PBEsol+U run on cubic Eu2FeH6 (Fm-3m), +1% biaxial strain in the (001) plane finished: total magnetic moment per atom = 1.56 μB/atom
SCAN run on HfRh4Zn2Si (P4/mmm) finished: E_f = -0.87 eV per atom
LDA run on tetragonal AlBAs2 (P-4m2), +1.5% biaxial strain in the (001) plane, other dimensions held finished: computed Eg (direct) = 0.471 eV
LDA run on AlAgCu4 (F-43m) finished: N(E) within ~0.2 eV of EF = 0.417 states/eV per atom
PET-OMat-S (machine-learned potential) run on ZrAl3-type Pd3In, +2% uniaxial strain along [001], other dimensions held finished: lowest ω_opt(Γ) (< 0 if imaginary) = 87.87 cm^-1
r²SCAN run on tetragonal AgMn2InTe4 (I-42m), +0.75% biaxial strain in the (001) plane finished: computed band gap Eg = 1.50 eV
MACE-MPA-0 (machine-learned potential) run on Sr2ScNbO6 (Fm-3m) finished: shear modulus (VRH average) = 86.05 GPa, Young's modulus (Voigt–Reuss–Hill average) = 215.6 GPa, C11 = 281.6 GPa, C12 = 77.10 GPa, C44 = 76.67 GPa, ν (Hill average) = 0.253
r²SCAN run on GaAl5Sb6 (Pmm2) finished: density = 4.395 g/cc, mean NN distance = 2.671 Å, a = 4.370 Å, unit-cell edge length b = 13.11 Å, c = 6.166 Å, avg. NN distance at the Sb site (4 neighbors) = 2.674 Å
PBEsol run on LiLu2O3H (Immm) finished: S-wave velocity of the polycrystalline material = 3.356 km/s, Debye temperature derived from elastic moduli = 520.1 K
PBEsol run on LiInO2 (P3m1) finished: lowest ω_opt(Γ) (< 0 if imaginary) = 200.7 cm^-1, mean high-frequency relative permittivity = 3.860, direction-averaged lattice contribution to the thermal conductivity at 300 K = 7.744 W m⁻¹ K⁻¹, phonon thermal conductivity perpendicular to the c-axis at 300 K = 8.174 W m⁻¹ K⁻¹, c-axis lattice thermal conductivity at 300 K = 6.883 W m⁻¹ K⁻¹, directionally averaged lattice thermal conductivity at 300 K without isotope scattering = 7.765 W m⁻¹ K⁻¹
r²SCAN run on K6B2AsP3 (P1) finished: density = 1.989 g/cc, mean NN distance = 2.461 Å, a = 6.472 Å, unit-cell edge length b = 6.490 Å, c = 9.061 Å, average distance from P to the nearest atom = 1.768 Å
r²SCAN run on orthorhombic In6PSb5 (C222) finished: maximum first-shell In–neighbour separation r_max = 2.847 Å
MACE-MPA-0 (machine-learned potential) run on orthorhombic MnPt3O6 (Cmmm) (remark: not the ground state) finished: cell volume per atom = 11.8 Å³/atom
PBEsol+SOC run on BaVNiP2 (I-4m2) finished: N(E) within ~0.2 eV of EF = 0.450 states/eV per atom, maximum spin magnetic moment on a single atom = 0.930 Bohr magnetons, maximum absolute local orbital moment = 0.005 Bohr magnetons
HSE06+D3(BJ) run on rhombohedral ordered In0.25Ga0.75Te0.5Se0.5 (R3m) finished: bulk elastic modulus = 33 GPa
LAK run on trigonal RbGaGeBr6 (P312) finished: computed band gap Eg = 2.45 eV
r²SCAN run on tetragonal CuHf2Sb3 (P-4m2) finished: cell volume per atom = 21.7 Å³/atom; vs observed: volume = 22.03 Å³/atom (diffraction)
optB88-vdW+U run on tetragonal Zr2O (P42/mnm) finished: N(E) within ~0.2 eV of EF = 0.542 states/eV per atom
r²SCAN run on tetragonal AuGaSe2 (I-42m) finished: cell volume per atom = 26.7 Å³/atom
HSE06 run on trigonal MgYAu2Cd2 (P-3m1) finished: computed band gap Eg = 0.00 eV
PBEsol run on Sc2TiAlO (P4/mmm) finished: cell volume per atom = 15.4 Å³/atom
r²SCAN run on Rb4HIBr2 (P2/m) finished: cell volume per atom = 41.7 Å³/atom
PBEsol run on trigonal SrPtTeO6 (P312) finished: C13 = 61.81 GPa, C33 = 109.8 GPa, C44 = 42.73 GPa, ν (Hill average) = 0.308, speed of sound (longitudinal, polycrystalline) = 5.005 km/s, S-wave velocity of the polycrystalline material = 2.638 km/s
SCAN+rVV10 run on orthorhombic ordered Mo0.375W0.625 (Cmmm), on the lattice of Ta3W5 finished: N(E) within ~0.2 eV of EF = 0.423 states/eV per atom